copper zinc antimonide (CuZnSb2) (space group P-3m1, no. 164) was studied in r²SCAN, where its optical absorption per unit volume of a small spherical particle in water between 400 and 700 nm equals 15 μm²/μm³ and its optical absorption per unit volume of a small spherical particle in water between 700 and 1350 nm equals 2.2 μm²/μm³.
Within r²SCAN, intermetallic La3Au4Zn2 (space group Amm2, no. 38) is found to have a volume per atom of 23.4 Å3/atom.
Within r²SCAN, intermetallic TiNb3Ga4 (space group Pmn2_1, no. 31) is found to have a formation energy from the elements of -0.35 eV atom⁻¹.
Within r²SCAN, strontium calcium tin oxide (SrCaSn2O6) (space group Pmc2_1, no. 26) is found to have a first-neighbor distance r(Sn–O) of 2.05 Å, a first-neighbor distance r(Ca–O) of 2.36 Å and a first-neighbor distance r(Sr–O) of 2.46 Å.
TiCuLaBaO6 (space group Pmma, no. 51) was studied in r²SCAN, where its 5p-projected electron count per Ba site in the occupied bands equals 5.9, its occupied Ba 5p band center relative to the valence band maximum equals -10.52 eV, its 5d-projected electron count per La site in the occupied bands equals 1.1, its occupied La 5d band center relative to the valence band maximum equals -2.89 eV, its 4f-projected electron count per La site in the occupied bands equals 0.2 and its occupied La 4f band center relative to the valence band maximum equals -1.96 eV.
Within r2SCAN+U, CsNpAs2O8 (space group P-3, no. 147) is found to have a convex hull distance ΔE_hull of 6 meV per atom and a density of 4.72 g/cc.
silver bismuth selenide (Ag5BiSe4) (space group Immm, no. 71) was studied in r²SCAN, where its Bader volume averaged over Ag sites equals 22.3 Å³, its Bader volume averaged over Bi sites equals 23.6 Å³ and its Bader volume averaged over Se sites equals 26.6 Å³.
Within r²SCAN, SrNbO3 (space group Imma) is found to have a theoretical band gap E_g of 0.00 eV.
Within r²SCAN, Ti5Ru4Rh (space group P4/mmm) is found to have an unscreened Drude plasma frequency ħω_p of 3.90 eV, an unscreened plasma energy (minimum over polarisation directions) of 3.38 eV, a lowest plasmon frequency of 10.83 eV, a solar absorptance α_s (opaque) of 44 %, a visible transmittance T_vis at a film thickness of 10 nm of 13 % and a spectral width of the indefinite-permittivity range of 0.00 eV.
Within r²SCAN, intermetallic La8IrIn2 (space group C2/m, no. 12) is found to have a Bader volume averaged over La sites of 29.3 Å³, a Bader volume averaged over Ir sites of 34.6 Å³ and a Bader volume averaged over In sites of 40.4 Å³.
V9O25P (space group I-4, no. 82) was studied in r²SCAN, where its average Bader charge of V equals 2.36 e, its average Bader charge of P equals 3.90 e and its average Bader charge of O equals -1.01 e.
As measured, LaCoAl4 (Pmma) has a volume of 18.40 Å³/atom (diffraction). intermetallic LaCoAl4 (space group Pmma, no. 51) was studied in r²SCAN, where its volume per atom equals 18.1 Å3/atom.
Within r²SCAN, Rb2In2B2P4O16(OH)2 (space group P-1) is found to have an energy offset between the first and second valence bands of 0.03 eV.
indium hafnium oxide (In2HfO5) (space group Pnma, no. 62) was studied in r²SCAN, where its rate of change of the band gap with pressure equals 27.7 meV/GPa, its theoretical band-gap deformation potential dE_g/d ln V equals -4.44 eV and its bulk modulus equals 160 GPa.
Within r²SCAN, divanadium nitride (V2N) (space group Pbcn, no. 60) is found to have a 3d-projected electron count per V site in the occupied bands of 3.8, a normalized first moment of the occupied V 3d projected density of states about E_F of -2.47 eV, a 2p-projected electron count per N site in the occupied bands of 4.1 and a normalized first moment of the occupied N 2p projected density of states about E_F of -6.43 eV.
Within r²SCAN, intermetallic La3CoSn7 (space group Amm2, no. 38) is found to have a Bader volume averaged over La sites of 23.8 Å³, a Bader volume averaged over Co sites of 16.2 Å³ and a Bader volume averaged over Sn sites of 29.5 Å³.